DFT results

## Ge2Sb2S2Te3 (Cm, monoclinic), at 2 GPa
PBE results
atomic volume: 28 A^3/atom

## B11 TiCu, +1.5% biaxial strain in the (001) plane
PET-OMAD-S (machine-learned potential) results
atomic volume: 14 A^3/atom
experimental value: unstrained TiCu (P4/nmm): volume 14.22 Å³/atom (diffraction)

## VMoZn6 (P4/mmm), +1.6% biaxial strain in the (100) plane
PET-MAD-S 1.6 (machine-learned potential) results
atomic volume: 14 A^3/atom

## InAlN2 (P3m1, trigonal)
PBE results
atomic volume: 13 A^3/atom

## Ti2V3MoN6 (P3m1, trigonal)
MACE-MPA-0 (machine-learned potential) results
atomic volume: 9 A^3/atom

## Nb2WCrN2 (P4mm, tetragonal)
PBEsol results
atomic volume: 12 A^3/atom

## TiNiSi4 (Amm2, orthorhombic), at 4 GPa
MACE-MPA-0 (machine-learned potential) results
atomic volume: 13 A^3/atom

## In2Te3 (C2/m, monoclinic)
PBE+D3(BJ) results
atomic volume: 31 A^3/atom
experimental value: In2Te3 (F-43m): volume 35.18 Å³/atom (diffraction)

## Mg2Hg2S3Se (P3m1, trigonal)
SevenNet-l3i5 (machine-learned potential) results
atomic volume: 26 A^3/atom

## WSSe (P-3m1, trigonal), +1% biaxial strain in the (0001) plane
PBE+D3(BJ) results
atomic volume: 19 A^3/atom

## Sc2InHf2N5 (R-3m, rhombohedral), at 12 GPa
r²SCAN results
atomic volume: 12 A^3/atom

## Li2Mn9O19 (C2/m, monoclinic)
PBE+U results
atomic volume: 11 A^3/atom

## Ga4TeSeS2 (P3m1, trigonal), -3% biaxial strain in the (0001) plane
PET-MAD-S 1.6+D3(BJ) (machine-learned potential) results
atomic volume: 23 A^3/atom

## rock-salt ScSb (Fm-3m), +2% uniaxial strain along [001]
LAK results
atomic volume: 27 A^3/atom
experimental value: unstrained ScSb (Fm-3m): volume 24.87 Å³/atom (diffraction)

## 2H-CuGaO2
PBE results
atomic volume: 11 A^3/atom
experimental value: CuGaO2 (R-3m): volume 11.32 Å³/atom (diffraction)

## Fe2Co3Ni3 (Pmmm)
MEAM (force field) results
atomic volume: 11 A^3/atom

## BaBrI (F-43m, cubic)
r²SCAN results
atomic volume: 44 A^3/atom

## MgLi2 (Fd-3m), +2% biaxial strain in the (001) plane
MEAM (force field) results
atomic volume: 21 A^3/atom

## GeTaCSn (P3m1), at 6 GPa
PBEsol results
atomic volume: 17 A^3/atom

## PdNiSn2 (P21/m, monoclinic)
PBE results
atomic volume: 19 A^3/atom

## LaAl4 (I4/mmm, tetragonal)
PBEsol results
atomic volume: 21 A^3/atom

## In2PAs (I-42d)
LDA results
atomic volume: 26 A^3/atom

## PbSi5C3Ge3 (P3m1, trigonal)
PBE results
atomic volume: 17 A^3/atom

## Te5Se7 (P1, triclinic), +2% biaxial strain in the (001) plane
r2SCAN+D3(BJ) results
atomic volume: 30 A^3/atom